Q: What does HSE06+D3 give for Ga2PbTe (I-42d)?
A: The E_f is -0.02 eV per atom.

Task: estimate the HSE06 result for Ba2Sc2O5 (Ima2).
Answer: E_f -3.25 eV per atom

Task: estimate the r2SCAN result for HfZn (Pm-3m).
Answer: E_f -0.23 eV per atom

Task: estimate the r2SCAN result for YbZnIn (P63/mmc).
Answer: E_f -0.48 eV per atom

Q: What does r2SCAN give for TiSn4O10 (P-1)?
A: The E_f is -2.14 eV per atom.

Task: estimate the r2SCAN result for Pd2As (Cmc21).
Answer: E_f -0.37 eV per atom

Q: What does r2SCAN give for marcasite-type RuSb2?
A: The E_f is -0.29 eV per atom.
In the lab, RuSb2 (Pnnm) shows a formation enthalpy of -50.4 kJ/mol (give or take 0.016, by direct synthesis calorimetry).

Task: estimate the r2SCAN+rVV10 result for Ca2LaAgF8 (I4/mmm).
Answer: E_f -3.81 eV per atom